Computed values

Within PBE, W3Mo2CrN6 in No. 12 (+2.4% biaxial strain parallel to (001)) is found to have a net magnetization of 0.19 μB/atom. PtMoTe4 in No. 10 was studied in rSCAN, where its DOS within ~0.2 eV of E_F equals 0.606 states/eV per atom. SrAl4O7 in No. 15 (uniaxial strain ∥ [100]: -2.4%) was studied in rigid-ion Morse (force field), where its atomic volume equals 12.4 A^3/atom. Experiment gives unstrained SrAl4O7 (C2/c) a volume of 13.03 Å³/atom (diffraction). K4CdP2 in R-3m was studied in SevenNet-l3i5 (machine-learned potential), where its atomic volume equals 36.6 A^3/atom. TiV2NbO8 in No. 47 (+1.6% [100] uniaxial strain, lateral dimensions fixed) was studied in LDA, where its net magnetization equals 0.23 μB/atom. Within PBEsol, zinc blende CuCl (-1.5% biaxial strain parallel to (110)) (remark: without LO-TO splitting) is found to have a highest Γ-point phonon frequency of 203 cm^-1. In the lab, unstrained CuCl (F-43m) shows a highest zone-centre phonon of 173 cm⁻¹ (single crystal, 80 K, Raman). Ta2MoN3 in No. 174 was studied in PET-OMat-S (machine-learned potential) (remark: without LO-TO splitting), where its highest Γ-point phonon frequency equals 661 cm^-1. Sn2HfS6 in No. 164 (-1% biaxial strain parallel to (0001)) was studied in GLLB-SC, where its electron band mass equals 0.53 m_0. Within r²SCAN, BaSrNb2O6 in P4/mmm is found to have a lattice constant a of 4.069 Å, a cell parameter along the c axis of 8.135 Å, a mass per unit volume of 6.247 g/cc, an average nearest-neighbor distance ⟨d_NN⟩ of 2.193 Å, a smallest first-neighbour distance of niobium of 2.004 Å and a longest center-to-vertex distance in the Nb coordination polyhedron of 2.064 Å. rock salt GeSe was studied in PET-MAD-S 1.6 (machine-learned potential), where its atomic volume equals 22.4 A^3/atom. Measurements on GeSe (Pnma) find a volume of 22.91 Å³/atom (diffraction). Within HSEsol, ordered In1.5Al0.5O3 in No. 146 is found to have a computed E_g of 3.02 eV. Within PBEsol, WReO6 in No. 51 (uniaxial strain ∥ [100]: +1%) is found to have a lattice constant a of 5.387 Å, a b lattice parameter of 3.772 Å, a cell parameter along the c axis of 10.60 Å, a mass per unit volume of 7.186 g/cc, an average nearest-neighbor distance ⟨d_NN⟩ of 1.879 Å and a smallest first-neighbour distance of tungsten of 1.886 Å. Within HSE06@PBE, Na3Ta2NbO9 in P-3m1 is found to have a computed E_g of 3.84 eV. A 2D slab of SrHfTe6 was studied in r²SCAN, where its DOS within ~0.2 eV of E_F equals 0.334 states/eV per atom. Within MACE-MPA-0 (machine-learned potential), Hf2ZrNb2N5 in No. 166 (+2% biaxial strain parallel to (0001)) is found to have a total energy per atom referenced to zero strain of 9.240 meV/atom and a mean in-plane stress (negative in compression) of 6.411 GPa. MnFePtNi5 in No. 123 (-1% biaxial strain parallel to (100)) was studied in PBEsol, where its cell parameter along the c axis equals 7.041 Å, its mass per unit volume equals 10.94 g/cc, its average nearest-neighbor distance ⟨d_NN⟩ equals 2.485 Å, its smallest first-neighbour distance of nickel equals 2.464 Å, its longest center-to-vertex distance in the Ni coordination polyhedron equals 2.568 Å and its perpendicular strain ε_⊥ along the (100) normal equals 1.135 %.